Calculated properties

With PBE, we obtain for alpha-quartz SiO2 (space group P3_221, no. 154) (uniaxially strained by +2% along [0001]) a theoretical smallest direct gap of 5.913 eV. Experimentally, unstrained SiO2 (P42/mnm) has an optical gap of 8.75 eV (single crystal, 290 K, optical absorption threshold).

With PBEsol, we obtain for ZnIn2Se4 (space group Aem2, no. 39) ((001) in-plane biaxial strain of -1.2%) a theoretical smallest direct gap of 0.810 eV. Experiment gives unstrained ZnIn2Se4 (alloy, I-42m) a smallest direct gap of 1.82 eV.

Calculations on ZnTe (space group F-43m) (+1.2% biaxial strain in the (001) plane) with PBE0 yield a theoretical smallest direct gap of 2.413 eV. When unstrained ZnTe (F-43m) is measured, the band gap is 2.26 eV (298 K).

Calculations on Hg4SbB3O10 (space group Cm) with PBE+D4 yield a theoretical smallest direct gap of 1.547 eV.

With GFN1-xTB (tight binding), we obtain for ordered ZrS0.5Se1.5 (space group P3m1, no. 156) (remark: doubtful: it relaxed to a cell whose proportions differ from the given one's by over 8%) a theoretical smallest direct gap of 0.112 eV.

With PBEsol, we obtain for ScGaO3 (space group R32, no. 155) (in the unit cell of InGaO3) a theoretical smallest direct gap of 3.325 eV.

With revPBE, we obtain for In2GaP3 (space group P3m1, no. 156) a theoretical smallest direct gap of 0.645 eV.

Calculations on RbAu3PI (space group P3m1) with GW (G0W0@PBE) yield a theoretical smallest direct gap of 0.750 eV.